DFT results

1. TaSnS2Se2, sheet, -1.6% biaxial strain in its plane: LDA density of states within about 0.2 eV of the Fermi level 0.388 states/eV per atom, energy relative to the unstrained cell 4.105 meV/atom, mean in-plane stress, positive in tension -1.256 N/m
2. trigonal Be-Ta-Sc-Sn compound Be$_{2}$TaScSn$_{2}$ (space group P-3m1), pressurized to 4 GPa: rSCAN density of states within about 0.2 eV of the Fermi level 0.229 states/eV per atom
3. orthorhombic tin hafnium oxide (SnHfO$_{4}$) (space group Cmmm), using the SnGeO$_{4}$ cell parameters: PBE (remark: without LO-TO splitting) highest zone-center phonon 904 cm-1
4. monoclinic tungsten hafnium silicide (W$_{3}$Hf$_{2}$Si$_{10}$) (space group C2/m): r²SCAN volume 14.4 Å³/atom
5. Heusler FeCo2Ge (space group Fm-3m): PBE volume 11.9 Å³/atom
6. WBiI (space group P-6m2): r²SCAN+rVV10 density of states at the Fermi level 0.949 states/eV per atom
7. zinc-blende SiGe, +1% [111] uniaxial strain: GFN1-xTB (tight binding) electron effective mass 0.31 m_e
8. monoclinic YSc$_{3}$B$_{2}$N$_{6}$ (space group Cm), -3% (100) biaxial strain, out-of-plane dimension fixed: PET-OMAD-S (machine-learned potential) energy relative to the unstrained cell 20.45 meV/atom, mean in-plane stress, positive in tension -7.906 GPa
9. hexagonal Zr-Cu-Sn compound Zr$_{5}$CuSn$_{3}$ (space group P6$_{3}$/mcm): optB88-vdW density of states within about 0.4 eV of the Fermi level 0.793 states/eV per atom
10. monoclinic potassium sodium titanium oxide (KNaTiO$_{3}$) (space group C2/c), +1.5% [010] uniaxial strain: PBE (remark: doubtful) hole mass (harmonic mean over directions) 2.700 m_e
11. tetragonal SnOS (space group P-4m2): GW (G₀W₀@PBEsol) calculated band gap 1.39 eV
12. tetragonal gold oxide (AuO$_{2}$) (space group I4$_{1}$/amd): WC (remark: doubtful: it includes the strain energy of another functional's geometry) energy relative to the Fd-3m structure 16.80 meV/atom
13. tetragonal PdLa$_{2}$SiO$_{6}$ (space group P4/mmm): PBE density 6.856 g/cm³, mean distance to the nearest neighbour 2.031 Å, lattice constant a 3.888 Å, lattice constant c 8.146 Å, mean distance from the Pd site to its 4 nearest neighbours 1.944 Å
14. trigonal Zn$_{8}$S$_{5}$Se$_{3}$ (space group P3m1), +3% (0001) biaxial strain, out-of-plane dimension fixed: PBEsol energy relative to the unstrained cell 17.68 meV/atom, mean in-plane stress, positive in tension 4.575 GPa
15. intermetallic HoCo5Ga (space group Pnma, No. 62): PBE lattice constant a 7.863 Å, lattice constant b 4.769 Å, lattice constant c 10.03 Å
16. monoclinic Ge$_{4}$SSe$_{3}$ (space group Pm): r²SCAN+rVV10 calculated band gap 1.11 eV [measured: GeS0.25Se0.75 (alloy, Pnma): band gap 1.27 eV (nanostructure, diffuse reflectance)]
17. BiGaSe2Te, sheet: revTPSS calculated band gap 0.00 eV
18. cubic cesium strontium iodide (CsSrI$_{3}$) (space group Pm-3m): MS2 calculated smallest direct gap 4.684 eV
19. V2FeO3F3 (space group P21): PBE+U lattice constant a 4.730 Å, lattice constant b 4.738 Å, lattice constant c 9.364 Å, β of the conventional cell 90.20 °
20. tetragonal potassium lanthanum zirconium selenide (KLaZr$_{2}$Se$_{6}$) (space group P4/mmm), pressurized to 1.5 GPa: PBEsol calculated band gap 0.00 eV
21. InSc3O6 (space group R3), -2% biaxial strain in the (0001) plane: mBJ calculated band gap 5.63 eV
22. rhombohedral NbCrCSi (space group R3m), (0001) in-plane biaxial strain of +2%: LAK density of states within about 0.2 eV of the Fermi level 0.444 states/eV per atom, mean Fermi velocity 4.365 10⁵ m/s, spin polarisation near the Fermi level -15.48 %, largest spin moment on one atom 2.125 μB
23. magnetite (Fe3O4) (space group Fd-3m), at 6 GPa: PBE density of states within about 0.4 eV of the Fermi level 0.442 states/eV per atom, spin polarisation near the Fermi level -72.49 %, largest spin moment on one atom 3.325 μB [measured: Fe3O4 (Fd-3m) at ambient pressure: ordered moment 3.82 μB (single crystal, for Fe, 298 K, A (tetrahedral) site, 1.2% Ti, room temperature uncertain)]
24. orthorhombic cesium copper chloride (CsCu$_{2}$Cl$_{3}$) (space group Cmcm), (001) in-plane biaxial strain of +1.6%: PBEsol hole mass (harmonic mean over directions) 3.203 m_e, energy relative to the unstrained cell 0.235 meV/atom, mean in-plane stress, positive in tension 0.255 GPa